DFT results

When BrPSn (space group P3m1) is calculated with rVV10, the softest optical mode frequency at q = 0 (negative if unstable) is 27.98 1/cm.
We ran r²SCAN on O4SiSn (space group F-43m) and found that its average volume per atom is 22 Å^3/atom.
When Ga2SSe (space group P-6m2) (-0.8% [1-100] uniaxial strain) is calculated with MACE-MPA-0+D3(BJ) (machine-learned potential), the energy difference ΔE with respect to the unstrained lattice is 0.446 meV per atom and the longitudinal stress in uniaxial tension (+) or compression (−) is -0.761 GPa.
When FeNiB2 (space group I-4m2) is calculated with GGA-PBE, the net magnetization is 0.3 Bohr magnetons per atom.
We ran MACE-MPA-0 (machine-learned potential) on AsGa2In2Sb3 (space group Pm) (remark: without LO-TO splitting) and found that its highest phonon wavenumber at q = 0 (without LO–TO splitting) is 214 1/cm.
When NbS2Te2Zr (space group P-6m2) is calculated with DFT-LDA, the calculated electronic band gap is 0.0 eV.
We ran DFT-LDA on ZrSe2 (space group P-3m1) (remark: without LO-TO splitting) and found that its highest phonon wavenumber at q = 0 (without LO–TO splitting) is 252 1/cm.
When Zn4OsN4 (space group P-43m) is calculated with PET-OMat-S (machine-learned potential), the average volume per atom is 14 Å^3/atom.
When NbSi2 (space group Fm-3m) is calculated with r2SCAN+rVV10 (remark: doubtful), the average DOS within approximately ±0.2 eV of the Fermi level is 0.686 states/eV per atom.
When C3HfTi2 (space group C2/m) is calculated with GGA-PBE, the cell length a is 10.43 Å, the b lattice parameter is 3.154 Å, the c is 8.909 Å, the mass per unit volume is 7.772 g/cc, the mean nearest-neighbour distance is 2.188 Å and the conventional-cell β is 115.2 deg.
When BaCaHf2O6 (space group Pmm2) (lattice parameters set to BaCaTi2O6 values) is calculated with GGA-PBE (remark: without LO-TO splitting), the highest phonon wavenumber at q = 0 (without LO–TO splitting) is 923 1/cm.
We ran PET-OMat-S+D3(BJ) (machine-learned potential) on ZrGe5N8 (space group R-3m) (remark: without LO-TO splitting) and found that its highest phonon wavenumber at q = 0 (without LO–TO splitting) is 821 1/cm.
When CrMo2N4W (space group P3m1) (ε_biax = -1.5% in the (0001) plane, all other strains zero) is calculated with LDA (VWN) (remark: doubtful), the average DOS within approximately ±0.2 eV of the Fermi level is 0.476 states/eV per atom.
We ran GGA-PBE on AgLiO6Ta2 (space group R3) and found that its average electron effective mass is 1.02 m_0.
In experiments on TlPbI3 (Cmcm), the volume is 40.81 Å³/atom (diffraction). We ran GGA-PBE on TlPbI3 (space group Cmcm) and found that its average volume per atom is 44 Å^3/atom.
When Ge3HfO8 (space group Immm) is calculated with GGA-PBEsol, the harmonic mean of the directional hole effective masses is 1.521 m_0.
We ran GGA-PBEsol on Ag6Cu6SbSn3 (space group Pmm2) ((001) in-plane biaxial strain of -4.5%) (remark: doubtful) and found that its average DOS within approximately ±0.4 eV of the Fermi level is 0.255 states/eV per atom and its energy difference ΔE with respect to the unstrained lattice is 21.33 meV per atom.
When unstrained CsLiH4SO5 (Cm) is measured, the volume is 12.84 Å³/atom (diffraction). We ran GGA-PBE on CsLiH4SO5 (space group Cm) (-1.5% biaxial strain in the (001) plane) and found that its average volume per atom is 13 Å^3/atom.
We ran DFT-LDA on 1T-PtSe2 (space group P-3m1) (under +1.5% shear between [1-100] and [0001]) and found that its average DOS within approximately ±0.2 eV of the Fermi level is 0.261 states/eV per atom.
In experiments on unstrained Nb2O5 (phase not stated), the density is 4.5 g/cm³. We ran GGA-PBEsol on R-Nb2O5 (+1% [010] uniaxial strain) and found that its cell length a is 12.80 Å, its b lattice parameter is 3.861 Å, its c is 3.955 Å, its mass per unit volume is 4.516 g/cc, its mean nearest-neighbour distance is 1.864 Å and its minimum first-shell coordination distance d_min of Nb is 1.786 Å.
When Mg2SSe (space group P3m1) is calculated with GW (G0W0@PBE), the calculated electronic band gap is 4.2 eV.
In experiments on unstrained OZn (P63mc), the volume is 11.90 Å³/atom (293 K, diffraction). We ran r²SCAN on BCT-OZn ((001) in-plane biaxial strain of +1%) and found that its average volume per atom is 12 Å^3/atom.
When MoO12W3 (space group P4/mmm) (under +1.12% shear between [100] and [001]) is calculated with r²SCAN, the mean nearest-neighbour distance is 1.901 Å, the minimum first-shell coordination distance d_min of W is 1.902 Å and the maximum first-shell bond length around tungsten is 1.907 Å.
When In4SSe2Te (space group P3m1) is calculated with PBE+D3(BJ) (remark: doubtful: the gap is so narrow that the bands may be inverted), the harmonic mean of the directional hole effective masses is 0.189 m_0.